According to HSE06, α-Nd<sub>2</sub>S<sub>3</sub> (remark: 4f levels left out) has a computed E<sub>g</sub> of 1.5 eV. When Nd2S3 (phase not stated) is measured, the band gap is 2.7 eV.
According to r2SCAN+rVV10, beta-Ag2Te (P21/c) has a computed E<sub>g</sub> of 0.0 eV. In experiments on Ag2Te (P21/c), the band gap is 0.01 eV (absorption derived from THz-to-UV reflectivity).
At the HSE06 level, LaLu<sub>31</sub>O<sub>32</sub>(O<sub>2</sub>)<sub>16</sub> (Cm, #8) shows a computed E<sub>g</sub> of 5.9 eV.
At the HSE06 level, Sr6Nb2O11 (P1) shows a computed E<sub>g</sub> of 5.0 eV.
At the HSE06 level, beta-SrNH shows a computed E<sub>g</sub> of 3.1 eV.
At the GW (G0W0@r2SCAN) level, Rb<sub>2</sub>ZnGeTe<sub>4</sub> (I-42m, #121) (start: r²SCAN) shows a computed E<sub>g</sub> of 1.8 eV.
According to DD-r2SCANH with spin-orbit coupling, CsTeSe<sub>3</sub> (P2<sub>1</sub>/c, #14) has a computed E<sub>g</sub> of 1.4 eV.
At the DD-r2SCANH with spin-orbit coupling level, defect chalcopyrite ZnIn<sub>2</sub>Se<sub>4</sub> shows a computed E<sub>g</sub> of 2.1 eV. Measurements on it find a band gap of 1.82 eV (defect chalcopyrite, 298 K).